With B3LYP, we obtain for GaAlPSb [#115] a calculated band gap of 1.49 eV.
Calculations on MgCdS₂ [#115] (at the lattice parameters of MgCdSe₂) with DD-RSH-CAM yield a calculated band gap of 3.35 eV.
With r2SCAN, we obtain for LiBiOSe [P4/nmm] a calculated band gap of 1.57 eV.
With PBEsol+D3(BJ), we obtain for Ga₃B₃As₄Bi₂ [#156] a calculated band gap of 0.00 eV.
Calculations on Ag₂FeCuSb₂O₈ [#81] with r2SCAN yield a calculated band gap of 0.00 eV.
Calculations on Y₂ScInN₄ [#25] with vdW-DF3-opt1 yield a calculated band gap of 0.78 eV.
Calculations on SrCo₄P₃ [#123] (at the lattice parameters of SrRh₄P₃) with LDA (VWN) yield a calculated band gap of 0.00 eV.
With evGW0@r2SCAN, we obtain for CaAl2S4 [I422] a calculated band gap of 5.77 eV. In the lab, CaAl2S4 (Fddd) shows an optical gap of 4.83 eV (at 13 K, by optical absorption, on a single crystal).
With evGW0@PBEsol, we obtain for ZnY₂SnN₄ [#121] a calculated band gap of 1.40 eV.
With HSE06, we obtain for epsilon-bismuth(III) oxide a calculated band gap of 3.28 eV. When Bi2O3 (P21/c) is measured, the band gap is 2.8 eV (approximate).
With BEEF-vdW, we obtain for Ti₃MoRu₂ [#164] a calculated band gap of 0.00 eV.
With HSE06, we obtain for Ni₃Sn₄ [#12] (-2.4% uniaxial deformation along [100]) a calculated band gap of 0.00 eV. When unstrained Ni3Sn4 (C2/m) is measured, the band gap is 0 eV (metallic, no gap).
Calculations on Ag7In [Fm-3m] with HSE06 yield a calculated band gap of 0.00 eV.
With LDA, we obtain for PdPb₄ [#68] (at the lattice parameters of PdSn₄) a calculated band gap of 0.00 eV.
Calculations on SrZnGe₂O₆ [#148] with HSE06 yield a calculated band gap of 4.81 eV.
Calculations on NiAgCu5 [R3m] (+2% biaxial strain in the (0001) plane) with LDA yield a calculated band gap of 0.00 eV.
Calculations on AcLaTl₂Te₃Se [#12] ((001)-plane biaxial strain: +1%, cell clamped out of plane) with PBE0 yield a calculated band gap of 2.55 eV.
With GW (G0W0@PBE), we obtain for Ge2SSe [Pmn21] (+1.6% biaxial strain in the (010) plane, other dimensions held) a calculated band gap of 1.48 eV. Measurements on unstrained Ge2SSe (alloy, Pnma) find a band gap of 1.38 eV (polarised absorption and photoreflectance).
With DD-PBE0, we obtain for Ag2SnCl6 [R-3] (-3% biaxial strain in the (0001) plane, other dimensions held) a calculated band gap of 3.89 eV.
Calculations on Pb₂Cd₄SSe₅ [#156] with r2SCAN yield a calculated band gap of 1.14 eV.
Calculations on C₄H₈N₂O₂Se [#2] with r2SCAN+D3(BJ)-ATM yield a calculated band gap of 2.60 eV.
With PBEsol, we obtain for Hg₃Mn₄S₃Te₄ [#160] (at the lattice parameters of Hg₃Zn₄S₃Te₄) a calculated band gap of 0.00 eV.
Calculations on PdPt₂NiGe₂ [#156] (+3% [11̄00] uniaxial strain, lateral dimensions fixed) with PBEsol yield a calculated band gap of 0.00 eV.
Calculations on AgBi₃S₅ [#12] ((100) biaxial strain, ε = +1.5%) with HSE06 yield a calculated band gap of 1.08 eV. Experiment gives unstrained AgBi3S5 (C2/m) a band gap of 0.6 eV (polycrystal, 295 K, diffuse reflectance absorption edge).
Calculations on AuInO₂ [#194] (at the lattice parameters of AuBiO₂) with optB88-vdW yield a calculated band gap of 0.00 eV.
Calculations on LuAgS₂ [#109] (pressurized to 1.5 GPa) with r2SCAN yield a calculated band gap of 1.34 eV.
Calculations on Li₂MoTe₄ [#121] with PBEsol+DMFT yield a calculated band gap of 0.00 eV.
With revTPSS, we obtain for SrMg₂Sb₂O₈ [#148] ((0001)-plane biaxial strain: +2.25%, cell clamped out of plane) a calculated band gap of 2.09 eV.
Calculations on Mg₄SiGeO₈ [#216] ((001) biaxial strain, ε = +1.5%) with PBEsol yield a calculated band gap of 3.71 eV.
Calculations on TiNi₆Al [#25] (at the lattice parameters of TiCu₆Al) with PBEsol yield a calculated band gap of 0.00 eV.
With WC, we obtain for CsPbInCl₆ [#149] ((0001) biaxial strain, ε = -1.5%) a calculated band gap of 3.37 eV.
Calculations on SnZn₃ [#221] with HSE06 yield a calculated band gap of 0.00 eV.